Crystal; Symmetry; Case; Functional; Remark; Result; experimental value
face-centered cubic elemental ruthenium; -; -; LAK; -; B0 279 GPa; Ru (P63/mmc): bulk modulus = 320.8 GPa (298 K, isothermal)
1T-hafnium(IV) sulfide; P-3m1; (0001) in-plane biaxial strain of +3%; GW (G0W0 from PBE); -; theoretical energy gap 2.03 eV; unstrained HfS2 (P-3m1): band gap = 1.9 eV
CsKF2; P4/mmm; lattice parameters set to CsRbF2 values; PBEsol; -; lowest optical phonon frequency at Γ (imaginary shown as negative) -64.66 cm^-1; -
CdSnSTe; R3m; -; PET-OMat-S (machine-learned potential); -; average volume per atom 27.2 Å³ per atom; -
zinc germanium dinitride; R3m; -; PBE; -; lowest optical phonon frequency at Γ (imaginary shown as negative) 119.9 cm^-1; -
SnS2; -; sheet, +3% biaxial strain in its plane; PET-OMat-S (machine-learned potential); -; "E(ε) − E(0) 17.43 meV atom⁻¹; average in-plane stress (tensile positive) 2.189 N/m"; -
HfTaO4; I41/a; -; PBE; -; average volume per atom 11.2 Å³ per atom; -
In4P2AsSb; Pmm2; uniaxial [010] strain of +1.5%; GFN1-xTB (tight binding); -; "E(ε) − E(0) 0.963 meV atom⁻¹; stress along the uniaxial loading direction (positive for tension) 0.744 GPa"; -
NaAgSc2Te2Se2; P4/mmm; [110], [001] shear strain component = +5.4%; PET-OMat-S (machine-learned potential); -; "E(ε) − E(0) 3.899 meV atom⁻¹; tangential stress 0.953 GPa"; -
SnIn2Te4; I-4m2; -; PET-OMAD-S (machine-learned potential); without LO-TO splitting; highest phonon wavenumber at q = 0 (without LO–TO splitting) 157 cm^-1; -
potassium iodide; Fm-3m; -; PBE; -; "average high-frequency dielectric constant 2.810; mean long-wavelength refractive index 1.676; refractive index difference ne − no 0.000"; electronic permittivity = 2.7 (table mostly at 300 K), refractive index = 1.68 (single crystal, Tl-activated)
SrGeTeSe6; P312; -; r2SCAN; -; "density 4.827 g/cc; average nearest-neighbor distance ⟨dNN⟩ 2.609 Å; unit-cell parameter a 6.644 Å; c-axis length 6.853 Å; ⟨d⟩ from the Se site to its 2 NNs 2.599 Å"; -
BaPb2C2O6F2; R-3m; -; rev-vdW-DF2; -; theoretical energy gap 4.14 eV; -
fcc Ir; Fm-3m; -; PBEsol; -; "density of states within about 0.2 eV of the Fermi energy 0.896 states/eV per atom; ⟨vF⟩ 8.009 10⁵ m/s; VRH shear modulus G 244.2 GPa; Hill Young's modulus EH 605.9 GPa; C11 648.1 GPa; C12 259.2 GPa"; shear modulus = 200 GPa, Young's modulus = 528 GPa (fcc), C11 = 580 GPa (single crystal, 300 K), C12 = 242 GPa (single crystal, 300 K)
Sn2BiTaO6; Fm-3m; -; LDA; -; average volume per atom 14.8 Å³ per atom; -
CaMgZn4As4; P2/m; -; PET-MAD-S 1.6+D3(BJ) (machine-learned potential); -; "VRH shear modulus G 32.66 GPa; Hill Young's modulus EH 84.07 GPa"; -
MgZn5O6; P-3m1; -1% uniaxial strain along [11-20]; PBE; -; "harmonic average of the effective mass of holes over crystal directions 1.083 m_0; E(ε) − E(0) 0.654 meV atom⁻¹; stress along the uniaxial loading direction (positive for tension) -1.960 GPa"; -
Ca2TiSnO6; P4/mmm; -; LDA; doubtful; harmonic average of the effective mass of holes over crystal directions 1.118 m_0; -
zinc monoxide; F-43m; uniaxially strained by +1.6% along [111], zero transverse strain; PBE; without LO-TO splitting; highest phonon wavenumber at q = 0 (without LO–TO splitting) 350 cm^-1; unstrained ZnO (P63mc): highest zone-centre phonon = 551.7 cm⁻¹ (single crystal, 10 K, inelastic neutron scattering)
brucite MgH2O2; P-3m1; -; GW (G0W0 from PBE); -; theoretical energy gap 7.59 eV; -
rubidium graphite; P6/mmm; (0001) in-plane biaxial strain of +1%; PBE; -; "density of states within about 0.2 eV of the Fermi energy 0.245 states/eV per atom; average in-plane normal stress (+ tensile, − compressive) 5.984 GPa"; -
RuNiAl2; P4/mmm; (001) in-plane biaxial strain of +0.8%; MACE-MPA-0 (machine-learned potential); -; average volume per atom 13.0 Å³ per atom; -
NaLi2CuTiSe4; P-42m; -; r2SCAN; -; theoretical energy gap 1.77 eV; -
niobium(IV) oxide; P42/mnm; lattice parameters set to VO2 values; r2SCAN; -; density of states within about 0.2 eV of the Fermi energy 0.470 states/eV per atom; -